Sc2AlInN4 (#119), 1 + 1 superlattice
functional: GGA-PBEsol
average volume per atom: 11.0 Å3/atom

NiPtPd2Si4 (#2), 2 + 2 superlattice
functional: MACE-MPA-0 (machine-learned potential)
average volume per atom: 14.2 Å3/atom

In2AlGaO6 (#187), 1 + 1 superlattice
functional: GGA-PBEsol
average volume per atom: 11.3 Å3/atom

Sn2SeTe (#166)
functional: GGA-PBEsol
average volume per atom: 28.6 Å3/atom

HgZnSeTe (#25)
functional: PET-OMAD-S (machine-learned potential)
average volume per atom: 28.2 Å3/atom

YAgMg (#194)
functional: r²SCAN
average volume per atom: 23.1 Å3/atom
lab value: YAgMg (P-62m): volume = 23.37 Å³/atom (diffraction)

FeSb2 (#58)
functional: GGA-PBE
average volume per atom: 20.6 Å3/atom
lab value: volume = 20.32 Å³/atom (diffraction)

ScGaAlBP4 (#1), 2 + 2 superlattice
functional: RPBE
average volume per atom: 19.9 Å3/atom

hcp Os
functional: GGA-PBEsol
average volume per atom: 13.9 Å3/atom
lab value: volume = 13.99 Å³/atom (diffraction)

BaSrMn2O6 (P-3m1), 2 + 2 superlattice
functional: GGA-PBE
remark: not the ground state
average volume per atom: 13.5 Å3/atom

Zn4S2TeSe (#115), 1 + 1 superlattice
functional: GGA-PBE
average volume per atom: 23.2 Å3/atom

Al2PAs (R3m)
functional: WC
average volume per atom: 22.0 Å3/atom